First-principles data

When powellite (calcium molybdenum oxide) (at the r2SCAN geometry) is calculated with an optimally tuned hybrid with spin-orbit coupling, the calculated minimum direct band gap is 5.61 eV. Experiment gives it a band gap of 3.79 eV (tetragonal scheelite, powder, UV-vis diffuse reflectance).
We ran G0W0 from r2SCAN, plus r2SCAN's shift by spin-orbit coupling on K2AgIn3Se6 (space group C2/c, monoclinic) (geometry from r2SCAN plus rVV10 nonlocal correlation) and found that its calculated minimum direct band gap is 2.44 eV.